Task: estimate the r2SCAN result for Ni3Cd2Ga2 (space group I4/mmm).
Answer: shear modulus 41 GPa and Young's modulus 111 GPa

Q: What does r2SCAN give for NiPt2Sn3 (space group P6_3/mmc)?
A: The shear modulus is 51 GPa and the Young's modulus is 135 GPa.

Q: What does r2SCAN+rVV10 give for W5NiSi10P20 (space group Cmc2_1)?
A: The shear modulus is 53 GPa and the Young's modulus is 131 GPa.

Task: estimate the r2SCAN+rVV10 result for LiAl5As4Se2 (space group Pmc21).
Answer: shear modulus 31 GPa and Young's modulus 79 GPa

Q: What does r2SCAN give for HfZr2As3 (space group I4/mmm)?
A: The shear modulus is 67 GPa and the Young's modulus is 171 GPa.

Q: What does r2SCAN+rVV10 give for AgMg3Pd(PO4)3 (space group C2/c)?
A: The shear modulus is 63 GPa and the Young's modulus is 162 GPa.

Q: What does r2SCAN+D4 give for Li2VO3(OH) (space group P2_1)?
A: The shear modulus is 23 GPa and the Young's modulus is 62 GPa.

Task: estimate the r2SCAN result for Lu3Zr3Ni2 (space group Amm2).
Answer: shear modulus 25 GPa and Young's modulus 68 GPa

Task: estimate the r2SCAN result for scheelite-type KRuO4.
Answer: shear modulus 12 GPa and Young's modulus 32 GPa

Task: estimate the r2SCAN+U result for Cu2Ti5O11 (space group P-1).
Answer: shear modulus 32 GPa and Young's modulus 83 GPa

Task: estimate the r2SCAN result for Pd2PtB (space group C222_1).
Answer: shear modulus 46 GPa and Young's modulus 127 GPa

Task: estimate the r2SCAN result for Cu4Si5O12 (space group P-42_1c).
Answer: shear modulus 14 GPa and Young's modulus 38 GPa

Task: estimate the r2SCAN result for Fe2Ga (space group P6222).
Answer: shear modulus 51 GPa and Young's modulus 137 GPa

Task: estimate the r2SCAN result for Au3AsS3 (space group R3c).
Answer: shear modulus 11 GPa and Young's modulus 30 GPa

Q: What does r2SCAN give for LaV3O9 (space group P2_1/m)?
A: The shear modulus is 21 GPa and the Young's modulus is 59 GPa.

Q: What does r2SCAN give for Ba6Mg20In3 (space group R-3m)?
A: The shear modulus is 21 GPa and the Young's modulus is 51 GPa.

Task: estimate the r2SCAN result for CoRhGe2 (space group P21/m).
Answer: shear modulus 83 GPa and Young's modulus 213 GPa

Task: estimate the r2SCAN+rVV10 result for Ba6RuPo2 (space group Fm-3m).
Answer: shear modulus 9 GPa and Young's modulus 23 GPa

Q: What does r2SCAN give for Cu2MgGeSe4 (space group I-42m)?
A: The shear modulus is 25 GPa and the Young's modulus is 66 GPa.

Task: estimate the PBEsol result for BaAl4 (space group I4/mmm).
Answer: shear modulus 36 GPa and Young's modulus 88 GPa

Q: What does r2SCAN give for ScHf3Ni12 (space group Im-3m)?
A: The shear modulus is 97 GPa and the Young's modulus is 248 GPa.

Q: What does r2SCAN+rVV10 give for CsAg2VSeS3 (space group Pna2_1)?
A: The shear modulus is 9 GPa and the Young's modulus is 23 GPa.

Task: estimate the r2SCAN result for KNa4Pt7Cu3 (space group C2/m).
Answer: shear modulus 49 GPa and Young's modulus 127 GPa

Q: What does r2SCAN give for Gd2Mo3O12 (space group Pba2)?
A: The shear modulus is 29 GPa and the Young's modulus is 71 GPa.

Q: What does r2SCAN+rVV10 give for CuAt (space group F-43m)?
A: The shear modulus is 13 GPa and the Young's modulus is 35 GPa.

Q: What does r2SCAN give for Hf2BO (space group R-3m)?
A: The shear modulus is 114 GPa and the Young's modulus is 285 GPa.

Task: estimate the r2SCAN result for CrFe2Pt4 (space group I4/mmm).
Answer: shear modulus 88 GPa and Young's modulus 231 GPa

Task: estimate the PBEsol result for wurtzite GaP (space group P63mc).
Answer: shear modulus 52 GPa and Young's modulus 130 GPa
In the lab, GaP (F-43m) shows a shear modulus of 55.3 GPa (isotropic average of measured elastic constants) and a Young's modulus of 142 GPa.

Task: estimate the r2SCAN+D4 result for Hg(NO3)I (space group Pnma).
Answer: shear modulus 5 GPa and Young's modulus 12 GPa

Task: estimate the r2SCAN+rVV10 result for RaSn12Te13 (space group R-3).
Answer: shear modulus 24 GPa and Young's modulus 61 GPa

Task: estimate the r2SCAN result for LiBe2AlTe4 (space group Pc).
Answer: shear modulus 25 GPa and Young's modulus 64 GPa

Task: estimate the r2SCAN result for NaZr2N3 (space group I4/mmm).
Answer: shear modulus 44 GPa and Young's modulus 122 GPa